DFT results

* CuAg3Cl2Br2 (space group R-3m): GFN1-xTB (tight binding) G_VRH 11.93 GPa, modulus of elasticity (Hill average) 33.69 GPa, stiffness matrix element C11 76.17 GPa, stiffness matrix element C12 49.67 GPa, stiffness matrix element C13 61.50 GPa
* ordered SnGe0.5Si1.5N4 (space group Pm): SevenNet-0 (machine-learned potential) G_VRH 61.74 GPa, modulus of elasticity (Hill average) 161.4 GPa, Hill-averaged Poisson ratio 0.307, empirical Vickers hardness estimate 9.323 GPa, longitudinal acoustic velocity (polycrystalline average) 6.861 km s⁻¹, shear sound speed (polycrystalline) 3.621 km s⁻¹
* matlockite PbFCl: SevenNet-l3i5 (machine-learned potential) G_VRH 15.04 GPa, modulus of elasticity (Hill average) 40.10 GPa, stiffness matrix element C11 68.95 GPa, stiffness matrix element C12 31.10 GPa, stiffness matrix element C13 31.42 GPa, stiffness matrix element C33 44.26 GPa
* InB3Sb4 (space group R3m): PET-OMAD-S (machine-learned potential) G_VRH 19.65 GPa, modulus of elasticity (Hill average) 53.54 GPa, stiffness matrix element C11 129.6 GPa, stiffness matrix element C12 39.50 GPa, stiffness matrix element C13 42.76 GPa, stiffness matrix element C33 83.96 GPa
* AlAuLa (space group P63/mmc): SevenNet-l3i5 (machine-learned potential) G_VRH 19.49 GPa, modulus of elasticity (Hill average) 52.84 GPa, Hill-averaged Poisson ratio 0.356, longitudinal acoustic velocity (polycrystalline average) 3.278 km s⁻¹, shear sound speed (polycrystalline) 1.552 km s⁻¹, elastic-constant Debye temperature TD 178.2 K
* ordered Hg0.5Zn0.5Se0.5Te0.5 (space group R3m): PBE (remark: doubtful) G_VRH 17.43 GPa, modulus of elasticity (Hill average) 46.05 GPa, stiffness matrix element C11 69.14 GPa, stiffness matrix element C12 30.84 GPa, stiffness matrix element C13 26.59 GPa, stiffness matrix element C33 78.79 GPa
* TaTiPb2O6 (space group P4/mmm): SevenNet-0 (machine-learned potential) G_VRH 67.65 GPa, modulus of elasticity (Hill average) 178.4 GPa, stiffness matrix element C11 303.9 GPa, stiffness matrix element C12 103.4 GPa, stiffness matrix element C13 101.9 GPa, stiffness matrix element C33 257.9 GPa
* SrCaAl4Si4 (space group P2/m): MACE-MPA-0 (machine-learned potential) G_VRH 31.31 GPa, modulus of elasticity (Hill average) 80.13 GPa
* wurtzite indium nitride (space group P63mc): GFN1-xTB (tight binding) G_VRH 28.54 GPa, modulus of elasticity (Hill average) 76.20 GPa, stiffness matrix element C11 118.8 GPa, stiffness matrix element C12 57.03 GPa, stiffness matrix element C13 52.34 GPa, stiffness matrix element C33 131.0 GPa; vs experiment: C12 104 GPa (wurtzite, 300 K); InN (P63mc): C11 225 GPa (film, grazing-incidence inelastic x-ray scattering), C13 108 GPa (film, grazing-incidence inelastic x-ray scattering), C33 265 GPa (film, grazing-incidence inelastic x-ray scattering)
* CoFe3B4 (space group C222): PET-OMat-S (machine-learned potential) G_VRH 133.6 GPa, modulus of elasticity (Hill average) 341.4 GPa, ω_max(Γ) of the simulation cell 737.1 cm⁻¹, ΔE relative to the Imm2 configuration 7.088 meV atom⁻¹, Hill-averaged Poisson ratio 0.278, longitudinal acoustic velocity (polycrystalline average) 7.848 km s⁻¹
* Ta3VS10 (space group P-4): PET-MAD-S 1.6 (machine-learned potential) G_VRH 21.83 GPa, modulus of elasticity (Hill average) 53.14 GPa, stiffness matrix element C11 83.94 GPa, stiffness matrix element C12 20.52 GPa, stiffness matrix element C13 19.70 GPa, stiffness matrix element C33 29.70 GPa
* lutetium tantalate (LuTaO4) (space group Immm): MACE-MPA-0+D3(BJ) (machine-learned potential) G_VRH 82.65 GPa, modulus of elasticity (Hill average) 216.8 GPa, ω_max(Γ) of the simulation cell 821.2 cm⁻¹, ΔE relative to the Cmmm configuration -14.87 meV atom⁻¹, Hill-averaged Poisson ratio 0.312, longitudinal acoustic velocity (polycrystalline average) 5.766 km s⁻¹
* ordered Hg0.5Zn0.5Te (space group R3m): Stillinger-Weber (force field) G_VRH 17.08 GPa, modulus of elasticity (Hill average) 45.81 GPa, stiffness matrix element C11 78.10 GPa, stiffness matrix element C12 38.28 GPa, stiffness matrix element C13 32.93 GPa, stiffness matrix element C33 69.39 GPa
* Zn2CdSe3 (space group P3m1): PET-OMAD-S (machine-learned potential) G_VRH 22.40 GPa, modulus of elasticity (Hill average) 59.43 GPa, stiffness matrix element C11 90.44 GPa, stiffness matrix element C12 40.07 GPa, stiffness matrix element C13 37.00 GPa, stiffness matrix element C33 105.5 GPa
* Sr2CuTeO6 (space group Fm-3m): PBE G_VRH 46.29 GPa, modulus of elasticity (Hill average) 123.0 GPa, Hill-averaged Poisson ratio 0.328, longitudinal acoustic velocity (polycrystalline average) 5.615 km s⁻¹, shear sound speed (polycrystalline) 2.838 km s⁻¹, elastic-constant Debye temperature TD 399.2 K; vs experiment: Sr2CuTeO6 (I4/m): Debye temperature 381 K (polycrystal, calorimetric, T^3 term of the heat capacity below 10 K)
* ordered Cd0.5Zn0.5S (space group P3m1): MACE-MPA-0 (machine-learned potential) G_VRH 21.48 GPa, modulus of elasticity (Hill average) 57.29 GPa, stiffness matrix element C11 84.79 GPa, stiffness matrix element C12 44.74 GPa, stiffness matrix element C13 36.72 GPa, stiffness matrix element C33 113.1 GPa
* mercury sulfide (HgS) (space group F-43m), constrained to the HgSe lattice: MACE-MPA-0 (machine-learned potential) G_VRH 16.65 GPa, modulus of elasticity (Hill average) 41.10 GPa, stiffness matrix element C11 41.06 GPa, stiffness matrix element C12 18.10 GPa, stiffness matrix element C44 21.37 GPa, Hill-averaged Poisson ratio 0.234; vs experiment: unstrained HgS (cubic, F-43m): C12 62.2 GPa; unstrained HgS (β, F-43m): C11 81.3 GPa (300 K), C44 26.4 GPa (300 K)
* scandium nitride (ScN) (space group P63mc), constrained to the InN lattice: PBE G_VRH 51.53 GPa, modulus of elasticity (Hill average) 129.6 GPa, stiffness matrix element C11 170.3 GPa, stiffness matrix element C12 66.56 GPa, stiffness matrix element C13 55.58 GPa
* GaIn2Sb3 (space group P3m1): r2SCAN G_VRH 24.40 GPa, modulus of elasticity (Hill average) 62.21 GPa, stiffness matrix element C11 81.60 GPa, stiffness matrix element C12 29.91 GPa, stiffness matrix element C13 25.56 GPa, stiffness matrix element C33 88.93 GPa
* PbSi5 (space group P-1): PET-OMat-S (machine-learned potential) G_VRH 39.88 GPa, modulus of elasticity (Hill average) 100.1 GPa, Hill-averaged Poisson ratio 0.255, longitudinal acoustic velocity (polycrystalline average) 5.410 km s⁻¹, shear sound speed (polycrystalline) 3.102 km s⁻¹, elastic-constant Debye temperature TD 359.6 K
* InBSb2 (space group R3m): PET-MAD-S 1.6 (machine-learned potential) G_VRH 28.53 GPa, modulus of elasticity (Hill average) 72.55 GPa, stiffness matrix element C11 77.81 GPa, stiffness matrix element C12 23.90 GPa, stiffness matrix element C13 40.74 GPa, stiffness matrix element C33 137.0 GPa
* Ga4SbP3 (space group P-43m): PBEsol G_VRH 45.29 GPa, modulus of elasticity (Hill average) 113.0 GPa, stiffness matrix element C11 117.4 GPa, stiffness matrix element C12 53.00 GPa, stiffness matrix element C44 56.93 GPa
* c-boron nitride: MACE-MPA-0 (machine-learned potential) G_VRH 307.0 GPa, modulus of elasticity (Hill average) 713.0 GPa, stiffness matrix element C11 682.0 GPa, stiffness matrix element C12 184.9 GPa, stiffness matrix element C44 353.6 GPa; vs experiment: shear modulus 399 GPa (zincblende, single crystal, Brillouin scattering), Young's modulus 850 GPa (cubic, ceramic, 298 K), C11 820 GPa (cubic, 298 K), C12 190 GPa (cubic, 298 K), C44 480 GPa
* ZrHf2CN2 (space group C2): SevenNet-0 (machine-learned potential) G_VRH 113.7 GPa, modulus of elasticity (Hill average) 294.3 GPa
* cubic perovskite cesium cadmium chloride: r2SCAN G_VRH 17.19 GPa, modulus of elasticity (Hill average) 44.44 GPa, stiffness matrix element C11 64.07 GPa, stiffness matrix element C12 21.64 GPa, stiffness matrix element C44 14.92 GPa
* Cu2Rh2LaSm (space group Imm2): PET-OMat-S (machine-learned potential) G_VRH 32.27 GPa, modulus of elasticity (Hill average) 87.76 GPa
* Hf2LaKO6 (space group P4/mmm): PBEsol G_VRH 97.47 GPa, modulus of elasticity (Hill average) 247.6 GPa, stiffness matrix element C11 345.7 GPa, stiffness matrix element C12 71.22 GPa, stiffness matrix element C13 101.3 GPa
* ordered In0.4Al0.4Ga0.2Sb (space group C2): PET-OMat-S (machine-learned potential) G_VRH 22.95 GPa, modulus of elasticity (Hill average) 58.35 GPa
* zinc-blende ZnSe (space group F-43m): PET-MAD-S 1.6 (machine-learned potential) G_VRH 30.21 GPa, modulus of elasticity (Hill average) 77.72 GPa, stiffness matrix element C11 86.51 GPa, stiffness matrix element C12 47.73 GPa, stiffness matrix element C44 40.66 GPa; vs experiment: shear modulus 28.5 GPa (polycrystal), Young's modulus 70 GPa (CVD material), C11 89.5 GPa (cubic, single crystal, 300 K, ultrasonic), C12 52.4 GPa (zinc blende), C44 40.6 GPa (295 K, ultrasonic pulse echo)
* Ta2WCrN2 (space group P4mm): PET-OMat-S (machine-learned potential) G_VRH 160.6 GPa, modulus of elasticity (Hill average) 410.6 GPa, stiffness matrix element C11 527.1 GPa, stiffness matrix element C12 266.5 GPa, stiffness matrix element C13 175.0 GPa, stiffness matrix element C33 502.8 GPa
* ordered CdS0.25Se0.375Te0.375 (space group Pm): PET-MAD-S 1.6 (machine-learned potential) G_VRH 13.71 GPa, modulus of elasticity (Hill average) 37.35 GPa, Hill-averaged Poisson ratio 0.362, longitudinal acoustic velocity (polycrystalline average) 3.417 km s⁻¹, shear sound speed (polycrystalline) 1.587 km s⁻¹, elastic-constant Debye temperature TD 170.9 K
* zinc-blende mercury selenide (space group F-43m): LDA G_VRH 14.92 GPa, modulus of elasticity (Hill average) 41.17 GPa, stiffness matrix element C11 67.28 GPa, stiffness matrix element C12 51.94 GPa, stiffness matrix element C44 23.24 GPa, Hill-averaged Poisson ratio 0.380; vs experiment: shear modulus 14.8 GPa (isotropic average of measured elastic constants), C11 69 GPa (0 K, 10 MHz ultrasonic pulse-echo), C12 44 GPa (cubic), C44 22.7 GPa (zinc blende, 292 K, ultrasound), Poisson's ratio 0.361 (isotropic average of measured elastic constants)